DFT results

Crystal	Space group	Case	Functional	Result	lab value
Al<sub>2</sub>GaN<sub>3</sub>	I-4m2	ε_[001] = -1.5%, uniaxial	PBE0	computed smallest direct gap 5.365 eV	Al2GaN3 (alloy, P63mc): band gap = 4.87 eV (film, optical transmittance and reflectance)
SnInAu	P4<sub>2</sub>/mmc	-	DFT-LDA	energy of formation -0.16 eV/atom	-